Computed values

rev-vdW-DF2 predicts that trigonal Al1 Ge2 S5 Sb1 (P3m1) has a calculated lowest direct bandgap of 0.731 eV.

HSE predicts that trigonal MgSnN2 (magnesium tin nitride) (P3m1) has a calculated lowest direct bandgap of 0.757 eV. Experiment gives MgSnN2 (alloy, Fm-3m) a band gap of 2.3 eV.

GW (G0W0@PBE) gives tetragonal AlNbO4 (aluminum niobate) (P-4m2) a calculated lowest direct bandgap of 3.465 eV.

HSE06@PBE gives Rb2InGaSe4 (I-42m) a calculated lowest direct bandgap of 2.857 eV.